Calculated properties

Calculations on PdTe2 in P-3m1, no. 164 (at 1 GPa) with DFT-PBEsol yield a relative change in volume ΔV/V0 of -1.408 %.

Calculations on c-BN with HSE06@PBE yield a theoretical band gap of 5.9 eV. When it is measured, the band gap is 6.0 eV (cubic, uncertainty 0.5 eV, X-ray emission spectra).

Calculations on ordered In0.5Ga0.5P in P3m1, no. 156 (+1.2% strain applied along the [0001] axis) with PBEsol on HSE06 bands+SOC yield a mean mobility of electrons over crystal directions at room temperature of 2383 cm² V⁻¹ s⁻¹, an electron mobility parallel to the applied stress at room temperature of 2166 cm² V⁻¹ s⁻¹, an average electron mobility perpendicular to the stress at room temperature of 2492 cm² V⁻¹ s⁻¹, a hole mobility at room temperature averaged over x, y and z of 177.3 cm² V⁻¹ s⁻¹, a hole mobility along the stress direction at room temperature of 104.1 cm² V⁻¹ s⁻¹ and a mean hole mobility transverse to the applied stress at room temperature of 213.9 cm² V⁻¹ s⁻¹. As measured, In0.5Ga0.5P (alloy, F-43m) has an electron mobility of 3000 cm²/(V s) (2e+15 carriers per cm³, 300 K, n-type, undoped) and a hole mobility of 40 cm²/(V s) (1e+18 carriers per cm³, 300 K, p-type, Zn-doped).

With DFT-PBEsol, we obtain for PdPtSn2 in P-3m1, no. 164 a calculated density of 11.24 g/cm³, a mean nearest-neighbour distance of 2.728 Å, an a of 4.101 Å, a lattice parameter c of 5.465 Å and an average Pt-site bond length (8 nearest neighbors) of 2.728 Å.

With non-SCC DFTB (tight binding), we obtain for beta-cristobalite O2Si in I-42d, no. 122 a V/N of 14 Å3/atom. In experiments on O2Si (P3221), the volume is 12.56 Å³/atom (diffraction).

Calculations on LiN3 in R-3m, no. 166 with DFT-PBEsol yield a min. optical phonon freq. at Γ (imag. as negative) of 114.1 cm⁻¹, an average ε∞ of 2.830, a static refractive index n(0) averaged over directions of 1.682 and a refractive index difference ne − no of 0.566.

Calculations on Heusler Au2InY in Fm-3m, no. 225 with DFT-PBEsol yield a density of states within about 0.2 eV of the Fermi energy of 0.412 states/eV per atom, an average vF of 8.357 10⁵ m/s, a GH of 26.56 GPa, a VRH Young's modulus of 73.56 GPa, a C11 of 126.1 GPa and a C12 of 96.82 GPa.

Calculations on WNbSi4 in P4/mmm with PET-OMAD-S (machine-learned potential) yield a bulk modulus K of 185 GPa.